r²SCAN+D3(BJ) gives InGa₇Se₇S (P3m1) (pressure: 6 GPa) a cell volume per atom of 21.8 Å^3/atom. GGA-PBEsol predicts that W2NbGe2 (P4/mbm) has a cell volume per atom of 15.6 Å^3/atom. GGA-PBEsol predicts that Zr₃Ti₂Si₃ (Cmcm) has a cell volume per atom of 17.5 Å^3/atom. r²SCAN predicts that MgMnRu₂ (R3̄m) has a cell volume per atom of 13.8 Å^3/atom. r²SCAN gives YPd₂Sn₂ (I4/mmm) a cell volume per atom of 22.0 Å^3/atom. Measurements on unstrained V3B4 (Immm) find a volume of 8.52 Å³/atom (diffraction). GGA-PBEsol predicts that V₃B₄ (Immm) (under uniaxial strain of -3% in the [001] direction) has a cell volume per atom of 8.2 Å^3/atom. GGA-PBEsol gives Sc2CoNiZn2 (C2/m) a cell volume per atom of 14.4 Å^3/atom. HSE gives In₂Ga₃Al₂As₇ (R3m) a cell volume per atom of 24.4 Å^3/atom. GGA-PBEsol gives LaY₂Co₄Ga₂ (C2/m) (under uniaxial strain of +0.75% in the [001] direction) a cell volume per atom of 17.5 Å^3/atom. SOGGA gives Hf3Ta2SbN6 (P3m1) a cell volume per atom of 11.7 Å^3/atom. In the lab, NiF2 (P42/mnm) shows a volume of 11.11 Å³/atom (diffraction). r²SCAN gives rutile NiF₂ (P4₂/mnm) a cell volume per atom of 11.0 Å^3/atom. r²SCAN predicts that Ba₂ScTaO₆ (P4/mmm) has a cell volume per atom of 14.1 Å^3/atom. GGA-PBEsol gives CoPdNi4 (C2/m) (-1.5% uniaxial strain along [100]) a cell volume per atom of 11.1 Å^3/atom. HSE gives MgCd3SSe3 (P3m1) (-3% biaxial strain in the (0001) plane) a cell volume per atom of 26.5 Å^3/atom. PET-MAD-S 1.6+D3(BJ) (machine-learned potential) predicts that Zr₃TiS₈ (R3̄m) (pressure: 1 GPa) has a cell volume per atom of 21.7 Å^3/atom. GGA-PBEsol gives Pd₇Sn (Fm3̄m) a cell volume per atom of 15.1 Å^3/atom. GGA-PBEsol predicts that Cs₂PdO₂ (Immm) has a cell volume per atom of 19.6 Å^3/atom. Experiment gives HgSe (F-43m) a volume of 28.07 Å³/atom (diffraction). vdW-DF3-opt2 gives HgSe (P42/mnm) a cell volume per atom of 31.5 Å^3/atom. GGA-PBEsol gives Dy₂Pt₅Si₂ (P4/mmm) a cell volume per atom of 16.8 Å^3/atom. r²SCAN predicts that AlNi2Cu5 (C2/m) (at 20 GPa) has a cell volume per atom of 10.4 Å^3/atom. LDA predicts that Pt₈Li (I4/mmm) has a cell volume per atom of 14.4 Å^3/atom. As measured, CaC2 (P-1) has a volume of 16.32 Å³/atom (diffraction). PET-OMat-S (machine-learned potential) gives CaC₂ (P4₂/mnm) a cell volume per atom of 17.4 Å^3/atom. WC gives Zr₃TiC₂Sn₂ (P3m1) a cell volume per atom of 17.0 Å^3/atom. PET-OMat-S (machine-learned potential) predicts that Mg8S3Se4Te (P4/mmm) has a cell volume per atom of 20.6 Å^3/atom.